DFT results

* Sc3AuN (Pm-3m): DFT (r2SCAN) (remark: the magnetic order is undecided) magnetic moment 0.15 Bohr magnetons per atom
* Ba5Sb2O2(001) (P4/mmm): DFT (r2SCAN) surface energy per unit area 0.57 J m⁻²
* BaCu2SnS4 (P3121): r2SCANh volume 23.1 Å³ per atom
* CuGaSeS (I212121), neutral Cu vacancy: DFT (r2SCAN) change in total cell magnetization due to one vacancy 0.00 μ_B
* La3Ga5HfO14 (P321): PBEsol ΔSCF, scaled to measurement estimated lowest 4f→5d absorption energy of Ce³⁺ 3.57 eV
* ScMg5(151) (Cmmm): DFT (r2SCAN) electron work function 3.62 eV
* Zr4AlN2 (Cmcm): DFT (r2SCAN) magnetic moment 0.00 Bohr magnetons per atom
* HgCdTe2 (R3m): DFT (r2SCAN) density 6.67 g/cm³, energy above the convex hull of competing phases 4 meV per atom, cohesion energy 1.90 eV/atom